Relaxed structures from a DFT study of interstitial Mo in Al2O3 (R-3c)

They can include metastable forms and reference structures, such as a clean host or a free molecule. Learned potentials proposed many of the starting structures, and made any amorphous part.

A periodic cell (Al32MoO48, charge -1, atomic moments summing to 0.8 μB), relaxed in r2SCAN with forces of up to 0.44 eV/Å left:
81
Lattice="-4.7595 -8.2436 0 -9.5189 0 0 -4.7595 -2.7479 -8.6638" pbc="T T T"
Al -9.493 -8.244 -8.451
Al -14.276 -8.213 -8.407
Al -11.84 -4.109 -8.449
O -6.28 -5.681 -7.823
O -11.116 -10.659 -7.722
O -13.445 -4.221 -7.676
O -13.355 -9.58 -7.607
O -8.577 -9.618 -7.592
O -15.916 -8.39 -7.591
O -11.156 -8.262 -7.604
O -8.78 -6.75 -7.597
O -13.546 -6.737 -7.562
O -10.964 -5.494 -7.598
O -8.885 -4.2 -7.64
O -11.162 -2.628 -7.593
Al -7.114 -6.92 -6.768
Al -4.759 -2.797 -6.846
Al -9.522 -2.686 -6.753
Al -11.912 -6.821 -6.742
Mo -6.948 -4.094 -6.487
Al -16.68 -9.651 -6.269
Al -11.846 -9.536 -6.284
Al -9.53 -5.51 -6.267
Al -14.278 -5.378 -6.069
O -15.035 -9.713 -5.428
O -10.23 -9.717 -5.404
O -7.866 -8.185 -5.42
O -12.612 -8.086 -5.428
O -15.206 -6.911 -5.427
O -10.424 -6.874 -5.421
O -7.894 -5.739 -5.389
O -12.547 -5.583 -5.41
O -10.2 -4.005 -5.419
O -12.812 -2.787 -5.41
O -8.107 -2.563 -5.435
Al -9.515 -8.252 -4.593
Al -14.258 -8.243 -4.608
O -5.221 -4.452 -4.585
Al -11.838 -4.108 -4.536
Al -7.001 -4.209 -4.209
Al -11.867 -6.852 -4.104
Al -7.146 -6.922 -4.1
Al -4.716 -2.779 -4.088
Al -9.455 -2.728 -4.125
O -10.969 -8.241 -3.26
O -6.187 -8.247 -3.276
O -8.795 -6.997 -3.257
O -13.534 -6.941 -3.277
O -11.106 -5.392 -3.255
O -11.072 -2.837 -3.275
O -4.016 -1.258 -3.279
O -8.764 -1.225 -3.269
O -8.571 -4.099 -3.228
O -6.381 -2.838 -3.152
O -3.638 -4.041 -3.104
O -6.553 -5.523 -3.017
Al -4.737 -5.421 -2.506
Al -2.351 -1.386 -2.542
Al -9.491 -5.499 -2.404
Al -7.137 -1.35 -2.407
Al -9.516 -8.234 -1.955
Al -14.252 -8.194 -1.95
Al -11.834 -4.121 -1.88
Al -7.136 -4.113 -1.776
O -7.846 -8.31 -1.161
O -3.116 -2.588 -1.158
O -12.597 -8.328 -1.122
O -10.23 -6.762 -1.095
O -5.447 -6.726 -1.097
O -12.778 -5.485 -1.063
O -10.193 -4.237 -1.108
O -5.451 -4.214 -1.089
O -7.854 -2.621 -1.08
O -10.394 -1.359 -1.141
O -5.663 -1.357 -1.095
O -8.085 -5.467 -1.036
Al -11.876 -6.864 -0.25
Al -7.127 -6.813 -0.278
Al -9.484 -2.738 -0.185
Al -4.739 -2.739 -0.247
Al -2.352 -1.353 -0.064

A periodic cell (Al32MoO48, charge -2, atomic moments summing to 1.8 μB), relaxed in r2SCAN with forces of up to 0.43 eV/Å left:
81
Lattice="-4.7595 -8.2436 0 -9.5189 0 0 -4.7595 -2.7479 -8.6638" pbc="T T T"
Al -11.882 -4.104 -8.399
Al -7.125 -4.135 -8.43
Al -14.23 -8.269 -8.271
Al -9.602 -8.198 -8.271
O -8.41 -6.636 -7.885
O -11.455 -8.529 -7.751
O -10.952 -5.495 -7.661
O -15.892 -8.382 -7.554
O -6.118 -5.458 -7.584
O -8.788 -4.235 -7.605
O -6.414 -2.702 -7.573
O -13.456 -9.733 -7.545
O -8.608 -9.612 -7.547
O -13.507 -6.744 -7.534
O -13.509 -4.214 -7.548
O -11.194 -2.641 -7.537
Al -11.812 -6.909 -6.711
Al -6.976 -6.864 -6.743
Al -9.561 -2.839 -6.679
Al -4.768 -2.747 -6.715
O -10.03 -7.478 -6.624
Al -9.35 -5.756 -6.623
Al -11.961 -9.668 -6.323
Al -16.628 -9.631 -6.223
Al -14.234 -5.471 -6.22
O -7.54 -5.573 -5.493
O -14.989 -9.702 -5.378
O -10.305 -9.739 -5.434
O -12.59 -8.163 -5.418
O -7.764 -8.129 -5.436
O -15.087 -6.899 -5.419
O -12.648 -5.565 -5.379
O -5.443 -3.971 -5.39
O -8.08 -2.777 -5.396
O -12.846 -2.696 -5.372
O -10.382 -3.877 -5.325
Al -9.598 -8.07 -5.02
Al -14.236 -8.238 -4.555
Al -7.083 -4.095 -4.563
Al -12.011 -4.088 -4.477
Mo -9.757 -5.681 -4.393
Al -7.14 -6.87 -4.092
Al -9.565 -2.713 -4.057
Al -4.786 -2.638 -4.074
Al -11.873 -6.918 -3.985
O -4.038 -1.21 -3.252
O -6.21 -8.235 -3.249
O -13.567 -6.992 -3.228
O -6.402 -5.365 -3.212
O -8.574 -4.046 -3.195
O -3.932 -4.041 -3.195
O -11.194 -2.829 -3.191
O -6.415 -2.837 -3.224
O -8.807 -1.258 -3.221
O -11.098 -8.275 -3.068
O -8.644 -6.893 -3.005
O -11.426 -5.335 -2.985
Al -4.761 -5.502 -2.355
Al -7.182 -1.395 -2.352
Al -2.407 -1.332 -2.429
Al -9.568 -5.449 -2.095
Al -9.56 -8.226 -2.032
Al -14.292 -8.237 -1.911
Al -7.144 -4.123 -1.914
Al -11.961 -4.087 -1.82
O -7.896 -8.378 -1.084
O -5.527 -6.78 -1.103
O -7.875 -2.634 -1.065
O -3.11 -2.552 -1.143
O -10.43 -1.365 -1.069
O -5.691 -1.351 -1.074
O -12.676 -8.361 -1.01
O -10.27 -6.765 -1.007
O -12.897 -5.516 -1.032
O -8.105 -5.437 -1.008
O -10.288 -4.187 -0.974
O -5.515 -4.234 -1.042
Al -4.748 -2.705 -0.375
Al -7.183 -6.926 -0.322
Al -11.94 -6.857 -0.211
Al -9.494 -2.718 -0.192

A periodic cell (Al32MoO48, charge +6), relaxed in r2SCAN with forces of up to 0.24 eV/Å left:
81
Lattice="-4.7595 -8.2436 0 -9.5189 0 0 -4.7595 -2.7479 -8.6638" pbc="T T T"
Al -14.262 -8.191 -8.446
Al -11.928 -4.059 -8.433
Al -7.045 -4.079 -8.441
O -13.276 -9.509 -7.569
O -15.917 -8.392 -7.555
O -13.605 -6.724 -7.568
O -10.952 -5.527 -7.564
O -13.524 -4.236 -7.559
O -8.792 -4.198 -7.559
O -8.691 -9.523 -7.546
O -11 -8.245 -7.53
O -8.757 -6.87 -7.547
O -6.229 -5.439 -7.535
O -11.155 -2.626 -7.522
O -6.395 -2.571 -7.536
Al -6.982 -6.887 -6.799
Al -4.748 -2.818 -6.751
Al -9.487 -2.511 -6.762
Al -12.045 -6.864 -6.749
Al -9.479 -8.267 -6.485
Al -16.595 -9.655 -6.203
Al -11.923 -9.632 -6.204
Al -14.287 -5.452 -6.229
Mo -9.523 -5.315 -6.228
O -14.978 -9.724 -5.379
O -10.214 -9.546 -5.39
O -7.978 -8.152 -5.417
O -12.574 -8.095 -5.405
O -15.248 -6.853 -5.4
O -10.268 -6.915 -5.428
O -12.589 -5.606 -5.408
O -7.901 -5.571 -5.428
O -10.327 -4.014 -5.36
O -5.494 -3.939 -5.398
O -12.844 -2.71 -5.403
O -8.111 -2.749 -5.42
Al -14.264 -8.211 -4.554
Al -12.007 -4.095 -4.482
Al -7.104 -4 -4.498
Al -9.478 -8.243 -4.155
Al -7.073 -6.869 -3.992
Al -11.953 -6.846 -3.996
Al -4.745 -2.716 -4.05
Al -9.499 -2.64 -3.952
O -6.219 -8.262 -3.251
O -13.588 -6.958 -3.272
O -11.146 -5.37 -3.27
O -6.436 -5.318 -3.299
O -8.6 -4.078 -3.256
O -6.401 -2.772 -3.25
O -10.97 -8.163 -3.154
O -8.722 -6.937 -3.179
O -3.842 -4.087 -3.243
O -11.172 -2.848 -3.24
O -8.754 -1.188 -3.221
O -4.034 -1.275 -3.125
Al -4.783 -5.466 -2.571
Al -9.507 -5.45 -2.381
Al -2.35 -1.369 -2.375
Al -7.136 -1.324 -2.37
Al -14.268 -8.226 -1.911
Al -11.862 -4.101 -1.902
Al -7.168 -4.077 -1.913
Al -9.497 -8.203 -1.719
O -5.533 -6.735 -1.156
O -5.479 -4.199 -1.159
O -12.794 -5.496 -1.136
O -10.235 -4.208 -1.068
O -7.84 -2.595 -1.059
O -10.42 -1.351 -1.067
O -7.85 -8.358 -1.004
O -12.63 -8.296 -1.032
O -10.209 -6.712 -1.028
O -8.024 -5.446 -1.05
O -3.08 -2.636 -1.03
O -5.686 -1.327 -1.005
Al -4.758 -2.735 -0.435
Al -7.138 -6.855 -0.26
Al -11.857 -6.827 -0.258
Al -9.494 -2.723 -0.251
Al -4.757 -5.5 -0.128

A periodic cell (Al32MoO48, charge +5, net moment 1 μB), relaxed in HSE06:
81
Lattice="-4.7595 -8.2436 0 -9.5189 0 0 -4.7595 -2.7479 -8.6638" pbc="T T T"
Al -14.261 -8.2 -8.431
Al -11.927 -4.064 -8.421
Al -7.075 -4.076 -8.423
O -13.296 -9.532 -7.562
O -15.924 -8.378 -7.562
O -13.594 -6.723 -7.565
O -10.94 -5.526 -7.564
O -13.533 -4.232 -7.555
O -8.801 -4.135 -7.581
O -8.707 -9.511 -7.545
O -11.012 -8.25 -7.536
O -8.761 -6.884 -7.54
O -6.226 -5.444 -7.539
O -11.188 -2.597 -7.547
O -6.397 -2.57 -7.539
Al -6.987 -6.886 -6.789
Al -12.025 -6.856 -6.738
Al -4.755 -2.807 -6.744
Al -9.514 -2.581 -6.743
Al -9.505 -8.259 -6.47
Al -16.601 -9.649 -6.207
Al -11.942 -9.635 -6.209
Al -14.281 -5.453 -6.227
Mo -9.483 -5.363 -6.242
O -14.981 -9.692 -5.392
O -10.224 -9.564 -5.391
O -7.984 -8.157 -5.414
O -12.59 -8.102 -5.412
O -10.323 -6.962 -5.369
O -15.244 -6.852 -5.399
O -12.587 -5.606 -5.413
O -7.886 -5.59 -5.412
O -10.322 -3.926 -5.424
O -5.493 -3.944 -5.396
O -12.848 -2.707 -5.406
O -8.091 -2.74 -5.4
Al -14.259 -8.213 -4.559
Al -11.948 -4.093 -4.522
Al -7.102 -4.002 -4.494
Al -9.496 -8.233 -4.149
Al -4.729 -2.722 -4.051
Al -11.918 -6.851 -4.026
Al -7.077 -6.862 -3.992
Al -9.508 -2.664 -4.001
O -13.566 -6.963 -3.279
O -11.133 -5.365 -3.275
O -6.422 -5.32 -3.288
O -8.59 -4.083 -3.253
O -3.817 -4.093 -3.262
O -6.215 -8.251 -3.249
O -8.72 -6.94 -3.165
O -11.167 -2.839 -3.236
O -6.39 -2.782 -3.243
O -8.767 -1.206 -3.224
O -10.976 -8.174 -3.131
O -4.033 -1.273 -3.128
Al -4.758 -5.468 -2.577
Al -9.503 -5.447 -2.38
Al -2.348 -1.365 -2.371
Al -7.145 -1.334 -2.368
Al -14.269 -8.23 -1.915
Al -11.859 -4.097 -1.917
Al -7.158 -4.079 -1.907
Al -9.503 -8.204 -1.713
O -5.529 -6.73 -1.159
O -5.465 -4.183 -1.155
O -12.79 -5.498 -1.144
O -10.233 -4.21 -1.067
O -7.846 -2.598 -1.056
O -10.429 -1.346 -1.06
O -7.845 -8.352 -1.02
O -12.641 -8.303 -1.031
O -10.211 -6.707 -1.029
O -8.023 -5.447 -1.042
O -3.085 -2.637 -1.031
O -5.698 -1.327 -1.009
Al -4.757 -2.709 -0.394
Al -7.138 -6.858 -0.252
Al -11.858 -6.833 -0.255
Al -9.504 -2.722 -0.247
Al -4.754 -5.49 -0.128

A periodic cell (Al32MoO48, charge +4, net moment 2 μB), relaxed in HSE06:
81
Lattice="-4.7595 -8.2436 0 -9.5189 0 0 -4.7595 -2.7479 -8.6638" pbc="T T T"
Al -14.269 -8.195 -8.419
Al -11.921 -4.071 -8.423
Al -7.093 -4.076 -8.411
O -13.301 -9.537 -7.565
O -15.937 -8.353 -7.552
O -13.581 -6.723 -7.569
O -10.969 -5.522 -7.596
O -6.207 -5.445 -7.557
O -13.529 -4.227 -7.56
O -8.79 -4.126 -7.623
O -11.191 -2.588 -7.553
O -8.707 -9.51 -7.545
O -11.015 -8.259 -7.54
O -8.778 -6.888 -7.526
O -6.393 -2.569 -7.544
Al -7.006 -6.845 -6.752
Al -9.507 -2.619 -6.753
Al -12.003 -6.848 -6.743
Al -4.753 -2.805 -6.74
Al -9.509 -8.262 -6.461
Al -16.592 -9.64 -6.206
Al -11.949 -9.64 -6.212
Al -14.268 -5.461 -6.234
Mo -9.519 -5.371 -6.21
O -14.974 -9.685 -5.399
O -10.227 -9.591 -5.399
O -7.988 -8.174 -5.406
O -12.601 -8.112 -5.417
O -15.206 -6.861 -5.404
O -12.576 -5.607 -5.414
O -7.787 -5.622 -5.385
O -5.475 -3.954 -5.4
O -10.328 -3.885 -5.399
O -12.842 -2.704 -5.407
O -8.085 -2.749 -5.407
O -10.352 -7.032 -5.338
Al -14.26 -8.214 -4.561
Al -11.941 -4.088 -4.523
Al -7.108 -4.052 -4.532
Al -9.502 -8.235 -4.147
Al -4.738 -2.728 -4.056
Al -11.904 -6.861 -4.042
Al -7.096 -6.834 -4.02
Al -9.51 -2.676 -4.021
O -6.222 -8.233 -3.254
O -13.553 -6.964 -3.275
O -11.132 -5.367 -3.274
O -6.406 -5.321 -3.268
O -8.591 -4.093 -3.257
O -3.814 -4.094 -3.264
O -6.399 -2.793 -3.257
O -11.168 -2.829 -3.225
O -8.774 -1.211 -3.228
O -10.984 -8.185 -3.123
O -8.732 -6.946 -3.149
O -4.037 -1.279 -3.132
Al -4.748 -5.47 -2.569
Al -9.504 -5.445 -2.377
Al -2.352 -1.352 -2.37
Al -7.148 -1.343 -2.372
Al -14.271 -8.225 -1.92
Al -11.863 -4.085 -1.915
Al -7.147 -4.078 -1.92
Al -9.508 -8.199 -1.714
O -5.519 -6.722 -1.152
O -12.789 -5.492 -1.142
O -10.235 -4.208 -1.069
O -5.457 -4.163 -1.148
O -7.857 -2.598 -1.071
O -10.433 -1.337 -1.061
O -12.648 -8.301 -1.029
O -7.842 -8.34 -1.032
O -10.219 -6.703 -1.02
O -8.023 -5.443 -1.041
O -3.092 -2.634 -1.032
O -5.709 -1.323 -1.028
Al -7.135 -6.853 -0.251
Al -4.761 -2.677 -0.34
Al -11.866 -6.829 -0.244
Al -9.51 -2.716 -0.248
Al -4.752 -5.467 -0.12

A periodic cell (Al32MoO48, charge +3, net moment 3 μB), relaxed in HSE06 with forces of up to 0.10 eV/Å left:
81
Lattice="-4.7595 -8.2436 0 -9.5189 0 0 -4.7595 -2.7479 -8.6638" pbc="T T T"
Al -14.275 -8.201 -8.409
Al -11.933 -4.074 -8.42
Al -7.109 -4.08 -8.409
O -13.312 -9.55 -7.561
O -13.586 -6.723 -7.573
O -11.041 -5.502 -7.646
O -6.208 -5.446 -7.56
O -13.546 -4.221 -7.564
O -8.792 -4.119 -7.643
O -11.199 -2.58 -7.561
O -8.711 -9.518 -7.548
O -15.943 -8.343 -7.548
O -11.02 -8.26 -7.542
O -8.76 -6.931 -7.547
O -6.398 -2.571 -7.547
Al -11.994 -6.823 -6.761
Al -7.017 -6.827 -6.72
Al -4.76 -2.801 -6.735
Al -9.52 -2.66 -6.723
Al -9.509 -8.263 -6.461
Al -16.586 -9.636 -6.208
Al -11.958 -9.636 -6.214
Al -14.266 -5.462 -6.233
Mo -9.51 -5.42 -6.243
O -14.975 -9.657 -5.404
O -10.228 -9.602 -5.406
O -7.99 -8.18 -5.403
O -12.602 -8.107 -5.424
O -15.175 -6.867 -5.401
O -12.572 -5.601 -5.418
O -5.466 -3.956 -5.396
O -10.311 -3.816 -5.366
O -12.842 -2.698 -5.408
O -8.066 -2.742 -5.401
O -10.363 -7.064 -5.328
O -7.709 -5.626 -5.347
Al -14.252 -8.216 -4.561
Al -11.903 -4.078 -4.547
Al -7.116 -4.073 -4.539
Al -9.499 -8.232 -4.149
Al -11.894 -6.86 -4.058
Al -4.734 -2.735 -4.058
Al -7.088 -6.809 -4.017
Al -9.52 -2.701 -4.041
O -13.542 -6.967 -3.273
O -11.128 -5.366 -3.274
O -3.801 -4.095 -3.272
O -6.394 -2.796 -3.258
O -6.223 -8.222 -3.249
O -6.384 -5.32 -3.237
O -8.58 -4.096 -3.243
O -11.172 -2.816 -3.205
O -8.781 -1.217 -3.234
O -10.985 -8.188 -3.123
O -8.732 -6.949 -3.142
O -4.038 -1.279 -3.135
Al -4.728 -5.468 -2.564
Al -9.503 -5.442 -2.381
Al -7.153 -1.349 -2.377
Al -2.356 -1.345 -2.366
Al -14.274 -8.226 -1.924
Al -11.868 -4.075 -1.921
Al -7.142 -4.078 -1.92
Al -9.514 -8.2 -1.713
O -12.787 -5.497 -1.152
O -5.515 -6.725 -1.142
O -10.241 -4.211 -1.069
O -5.452 -4.161 -1.146
O -7.876 -2.595 -1.09
O -10.44 -1.334 -1.059
O -12.654 -8.3 -1.032
O -7.843 -8.334 -1.04
O -10.223 -6.703 -1.02
O -8.023 -5.444 -1.033
O -3.107 -2.633 -1.028
O -5.718 -1.321 -1.038
Al -4.785 -2.671 -0.304
Al -7.136 -6.854 -0.244
Al -11.869 -6.831 -0.238
Al -9.518 -2.718 -0.249
Al -4.746 -5.462 -0.118

A periodic cell (Al32MoO48, charge +2, net moment 2 μB), relaxed in HSE06 with forces of up to 0.14 eV/Å left:
81
Lattice="-4.7595 -8.2436 0 -9.5189 0 0 -4.7595 -2.7479 -8.6638" pbc="T T T"
Al -9.535 -8.264 -8.433
Al -11.925 -4.111 -8.432
Al -7.133 -4.117 -8.433
Al -14.29 -8.243 -8.245
O -13.355 -9.621 -7.552
O -8.611 -9.614 -7.576
O -15.95 -8.365 -7.551
O -11.177 -8.359 -7.574
O -8.769 -6.759 -7.643
O -13.565 -6.744 -7.551
O -11.006 -5.526 -7.641
O -6.227 -5.491 -7.574
O -13.556 -4.234 -7.575
O -8.817 -4.203 -7.642
O -11.189 -2.638 -7.573
O -6.426 -2.641 -7.577
Al -11.927 -6.888 -6.743
Al -7.127 -6.876 -6.744
Al -9.537 -2.724 -6.745
Al -4.772 -2.749 -6.749
Al -9.53 -5.495 -6.623
Al -16.681 -9.613 -6.251
Al -11.909 -9.63 -6.252
Al -14.281 -5.49 -6.251
O -10.275 -9.764 -5.412
O -15.022 -9.713 -5.413
O -12.654 -8.146 -5.413
O -7.88 -8.113 -5.412
O -10.466 -6.975 -5.437
O -15.196 -6.877 -5.413
O -12.62 -5.621 -5.411
O -7.784 -5.568 -5.441
O -5.465 -4.01 -5.412
O -10.343 -3.949 -5.441
O -8.092 -2.758 -5.414
O -12.853 -2.719 -5.412
Al -9.516 -8.35 -4.576
Al -14.29 -8.245 -4.572
Al -12.008 -4.083 -4.577
Al -7.069 -4.056 -4.576
Mo -9.531 -5.497 -4.33
Al -11.992 -6.938 -4.082
Al -7.053 -6.909 -4.082
Al -4.771 -2.749 -4.086
Al -9.547 -2.644 -4.083
O -6.209 -8.274 -3.246
O -10.97 -8.237 -3.245
O -13.596 -6.985 -3.246
O -8.72 -7.041 -3.216
O -11.272 -5.429 -3.213
O -6.44 -5.373 -3.246
O -3.864 -4.118 -3.246
O -8.596 -4.019 -3.222
O -11.182 -2.881 -3.245
O -6.408 -2.848 -3.245
O -4.04 -1.28 -3.244
O -8.788 -1.23 -3.246
Al -4.781 -5.505 -2.407
Al -7.153 -1.365 -2.406
Al -2.38 -1.381 -2.406
Al -9.536 -5.504 -2.04
Al -9.525 -8.271 -1.913
Al -14.291 -8.245 -1.908
Al -11.934 -4.118 -1.913
Al -7.137 -4.108 -1.914
O -12.637 -8.355 -1.081
O -7.874 -8.357 -1.085
O -5.506 -6.761 -1.082
O -12.835 -5.504 -1.084
O -5.497 -4.25 -1.107
O -7.886 -2.636 -1.085
O -3.112 -2.629 -1.107
O -10.451 -1.381 -1.082
O -5.708 -1.374 -1.106
O -10.245 -6.794 -1.016
O -8.059 -5.47 -1.018
O -10.293 -4.237 -1.016
Al -4.772 -2.752 -0.415
Al -11.929 -6.878 -0.225
Al -7.138 -6.884 -0.226
Al -9.527 -2.731 -0.225

A periodic cell (Al32MoO48, charge +1, net moment 1 μB), relaxed in HSE06 with forces of up to 0.16 eV/Å left:
81
Lattice="-4.7595 -8.2436 0 -9.5189 0 0 -4.7595 -2.7479 -8.6638" pbc="T T T"
Al -9.537 -8.257 -8.43
Al -11.923 -4.109 -8.43
Al -7.131 -4.119 -8.434
Al -14.291 -8.239 -8.265
O -13.357 -9.618 -7.56
O -8.615 -9.612 -7.574
O -15.953 -8.357 -7.556
O -11.182 -8.363 -7.581
O -13.558 -6.746 -7.556
O -8.78 -6.749 -7.633
O -11.002 -5.517 -7.633
O -6.218 -5.495 -7.587
O -13.556 -4.232 -7.576
O -8.813 -4.197 -7.641
O -11.193 -2.625 -7.583
O -6.422 -2.641 -7.578
Al -11.917 -6.888 -6.731
Al -7.13 -6.87 -6.734
Al -9.543 -2.716 -6.74
Al -4.771 -2.749 -6.74
Al -9.529 -5.466 -6.586
Al -16.683 -9.613 -6.245
Al -11.906 -9.623 -6.249
Al -14.282 -5.492 -6.248
O -7.742 -5.584 -5.465
O -10.355 -3.889 -5.471
O -10.27 -9.762 -5.41
O -15.023 -9.692 -5.417
O -12.662 -8.151 -5.413
O -7.884 -8.12 -5.413
O -10.495 -7.013 -5.444
O -15.187 -6.879 -5.413
O -12.626 -5.621 -5.417
O -5.475 -4.01 -5.414
O -12.852 -2.729 -5.412
O -8.085 -2.747 -5.424
Al -9.522 -8.329 -4.56
Al -14.291 -8.237 -4.567
Al -11.972 -4.104 -4.58
Al -7.1 -4.069 -4.579
Mo -9.531 -5.497 -4.327
Al -11.962 -6.926 -4.079
Al -7.09 -6.891 -4.079
Al -4.771 -2.758 -4.091
Al -9.541 -2.666 -4.099
O -6.211 -8.265 -3.246
O -10.977 -8.248 -3.234
O -8.707 -7.105 -3.187
O -13.587 -6.984 -3.244
O -11.319 -5.411 -3.192
O -6.436 -5.374 -3.241
O -3.875 -4.116 -3.246
O -8.567 -3.982 -3.215
O -11.179 -2.875 -3.245
O -6.401 -2.844 -3.246
O -4.039 -1.303 -3.241
O -8.792 -1.233 -3.248
Al -4.78 -5.503 -2.41
Al -7.156 -1.371 -2.409
Al -2.379 -1.382 -2.414
Al -9.534 -5.53 -2.073
Al -9.519 -8.279 -1.918
Al -14.291 -8.245 -1.918
Al -11.932 -4.125 -1.924
Al -7.145 -4.107 -1.927
O -12.64 -8.354 -1.08
O -7.869 -8.369 -1.075
O -5.506 -6.763 -1.082
O -12.844 -5.5 -1.072
O -5.505 -4.248 -1.102
O -7.88 -2.631 -1.077
O -3.11 -2.637 -1.102
O -10.447 -1.382 -1.084
O -5.705 -1.377 -1.098
O -10.249 -6.798 -1.017
O -8.061 -5.478 -1.026
O -10.282 -4.247 -1.025
Al -4.771 -2.756 -0.393
Al -11.931 -6.875 -0.224
Al -7.139 -6.885 -0.228
Al -9.525 -2.737 -0.228

A periodic cell (Al32MoO48), relaxed in HSE06 with forces of up to 0.21 eV/Å left:
81
Lattice="-4.7595 -8.2436 0 -9.5189 0 0 -4.7595 -2.7479 -8.6638" pbc="T T T"
Al -9.526 -8.259 -8.432
Al -11.908 -4.108 -8.433
Al -7.124 -4.124 -8.431
Al -14.279 -8.247 -8.285
O -13.35 -9.63 -7.566
O -8.604 -9.617 -7.579
O -15.94 -8.356 -7.567
O -11.179 -8.374 -7.597
O -8.767 -6.756 -7.634
O -13.546 -6.749 -7.567
O -10.99 -5.519 -7.638
O -6.198 -5.496 -7.594
O -13.544 -4.229 -7.577
O -8.804 -4.217 -7.632
O -11.18 -2.62 -7.598
O -6.41 -2.645 -7.577
Al -11.913 -6.896 -6.732
Al -7.115 -6.871 -6.729
Al -9.533 -2.73 -6.73
Al -4.759 -2.749 -6.732
Al -9.53 -5.501 -6.552
Al -16.663 -9.622 -6.244
Al -11.894 -9.626 -6.243
Al -14.278 -5.492 -6.243
O -10.517 -7.038 -5.488
O -7.676 -5.6 -5.473
O -10.36 -3.864 -5.487
O -10.25 -9.752 -5.414
O -15.01 -9.692 -5.418
O -12.66 -8.161 -5.419
O -7.862 -8.132 -5.428
O -15.157 -6.892 -5.418
O -12.626 -5.62 -5.427
O -5.47 -4.004 -5.413
O -8.07 -2.75 -5.424
O -12.838 -2.737 -5.415
Al -9.501 -8.278 -4.575
Al -14.276 -8.248 -4.568
Al -11.939 -4.118 -4.574
Al -7.116 -4.095 -4.572
Mo -9.521 -5.498 -4.329
Al -11.921 -6.899 -4.09
Al -7.096 -6.876 -4.09
Al -9.533 -2.716 -4.088
Al -4.76 -2.747 -4.095
O -8.787 -1.243 -3.25
O -6.198 -8.258 -3.249
O -10.967 -8.245 -3.24
O -8.676 -7.137 -3.183
O -13.567 -6.99 -3.249
O -11.36 -5.395 -3.187
O -6.411 -5.375 -3.235
O -3.878 -4.104 -3.245
O -8.517 -3.954 -3.176
O -11.175 -2.864 -3.237
O -6.375 -2.833 -3.244
O -4.026 -1.306 -3.244
Al -4.76 -5.503 -2.42
Al -7.142 -1.37 -2.421
Al -2.373 -1.373 -2.42
Al -9.516 -5.491 -2.109
Al -9.504 -8.265 -1.934
Al -14.278 -8.245 -1.931
Al -11.925 -4.123 -1.933
Al -7.124 -4.099 -1.93
O -7.857 -8.374 -1.066
O -12.627 -8.35 -1.087
O -5.494 -6.766 -1.086
O -12.84 -5.498 -1.068
O -5.491 -4.245 -1.095
O -7.859 -2.621 -1.067
O -3.097 -2.638 -1.097
O -10.434 -1.378 -1.085
O -5.687 -1.365 -1.097
O -10.234 -6.778 -1.031
O -8.05 -5.475 -1.026
O -10.272 -4.236 -1.028
Al -4.759 -2.748 -0.376
Al -11.914 -6.871 -0.232
Al -7.13 -6.886 -0.231
Al -9.511 -2.735 -0.23

A periodic cell (Al32MoO48, charge -1, net moment 1 μB), relaxed in HSE06 with forces of up to 0.41 eV/Å left:
81
Lattice="-4.7595 -8.2436 0 -9.5189 0 0 -4.7595 -2.7479 -8.6638" pbc="T T T"
Al -11.896 -4.098 -8.411
Al -7.137 -4.141 -8.421
Al -14.254 -8.281 -8.261
Al -9.617 -8.175 -8.219
O -8.476 -6.649 -7.857
O -11.428 -8.527 -7.753
O -10.988 -5.498 -7.662
O -8.62 -9.597 -7.554
O -6.162 -5.469 -7.553
O -13.528 -4.225 -7.555
O -8.806 -4.24 -7.587
O -6.422 -2.7 -7.573
O -13.445 -9.716 -7.539
O -15.911 -8.375 -7.544
O -13.546 -6.756 -7.539
O -11.203 -2.636 -7.54
Al -11.866 -6.932 -6.761
Al -7.036 -6.868 -6.735
Al -9.563 -2.81 -6.692
Al -4.776 -2.751 -6.727
Al -9.466 -5.724 -6.628
O -10.085 -7.441 -6.541
Al -11.953 -9.672 -6.318
Al -16.646 -9.616 -6.226
Al -14.238 -5.477 -6.227
O -10.305 -9.758 -5.429
O -14.996 -9.691 -5.383
O -12.584 -8.149 -5.428
O -7.795 -8.115 -5.418
O -15.143 -6.868 -5.402
O -12.616 -5.597 -5.413
O -7.745 -5.609 -5.401
O -5.466 -4 -5.395
O -8.078 -2.776 -5.389
O -12.85 -2.707 -5.394
O -10.353 -3.886 -5.344
Al -9.625 -8.086 -4.948
Al -14.23 -8.225 -4.554
Al -12.004 -4.092 -4.529
Al -7.081 -4.085 -4.54
Mo -9.627 -5.613 -4.331
Al -7.09 -6.895 -4.053
Al -9.555 -2.689 -4.059
Al -4.771 -2.651 -4.075
Al -11.861 -6.907 -4.014
O -4.029 -1.215 -3.254
O -6.19 -8.252 -3.236
O -13.554 -6.984 -3.243
O -6.395 -5.36 -3.216
O -3.9 -4.065 -3.218
O -8.56 -4.024 -3.178
O -11.185 -2.83 -3.209
O -6.395 -2.839 -3.215
O -8.79 -1.247 -3.225
O -11.056 -8.272 -3.105
O -11.343 -5.33 -3.132
O -8.609 -6.912 -2.996
Al -7.165 -1.384 -2.361
Al -2.398 -1.344 -2.417
Al -4.746 -5.508 -2.344
Al -9.511 -5.458 -2.064
Al -9.543 -8.241 -2.012
Al -14.281 -8.242 -1.905
Al -11.936 -4.092 -1.883
Al -7.12 -4.11 -1.898
O -7.89 -8.385 -1.071
O -5.508 -6.78 -1.109
O -12.835 -5.505 -1.09
O -7.874 -2.628 -1.063
O -3.1 -2.573 -1.143
O -10.432 -1.374 -1.064
O -5.685 -1.356 -1.077
O -12.659 -8.356 -1.021
O -10.263 -6.76 -1.017
O -8.081 -5.435 -0.997
O -10.287 -4.199 -1
O -5.498 -4.24 -1.039
Al -4.734 -2.713 -0.388
Al -7.16 -6.931 -0.32
Al -11.945 -6.846 -0.22
Al -9.51 -2.725 -0.198
